Calculated properties

Rb₂ThBr₂I₄ in C2/m, #12 by r²SCAN+D3(BJ)-ATM+SOC -> calculated bandgap 3.46 eV
GaIn3P4 in Pmn21 by HSE03 -> calculated bandgap 1.49 eV; vs experiment: In0.75Ga0.25P (P63mc): band gap = 1.6 eV (nanostructure, 10 K, photoluminescence assigned to band-to-band emission)
ScGaAl₂N₄ in Cmmm, #65, +1.5% uniaxial strain along [100] by optB88-vdW -> calculated bandgap 2.16 eV
MgSiO₃ in R32, #155, at 2 GPa by HSE -> calculated bandgap 7.30 eV; vs experiment: MgSiO3 (enstatite, Pbca) at ambient pressure: band gap = 8.8 eV (300 K, normal-incidence specular reflectance)
K₂GaBC₂ in C2/m, #12 by HSE -> calculated bandgap 0.00 eV
SnGeSe4 in C2 by PBEsol+D3(BJ) -> calculated bandgap 1.18 eV
TiRh₃ in P6₃/mmc, #194 by r²SCAN+SOC -> calculated bandgap 0.00 eV; vs experiment: TiRh3 (Pm-3m): band gap = 0 eV (a metal, no gap)
TaSe₂ in P6₃/mmc, #194 by r²SCAN+SOC -> calculated bandgap 0.00 eV; vs experiment: band gap = 0 eV (a metal, no gap)
AgSbSe in Pnma, #62 by HSE03 -> calculated bandgap 0.47 eV
CdBiO₂I in I4mm, #107 by AM05 -> calculated bandgap 1.56 eV; vs experiment: CdBiO2I (alloy, I4/mmm): band gap = 2.52 eV (nanostructure, optical absorption edge)
Co₂PdSn₄ in R3̄m, #166, +1.5% biaxial strain in the (0001) plane by HSE03 -> calculated bandgap 0.00 eV
NaAlAsH in P6₃mc, #186, -2% uniaxial strain along [11-20] by GGA-PBEsol -> calculated bandgap 1.74 eV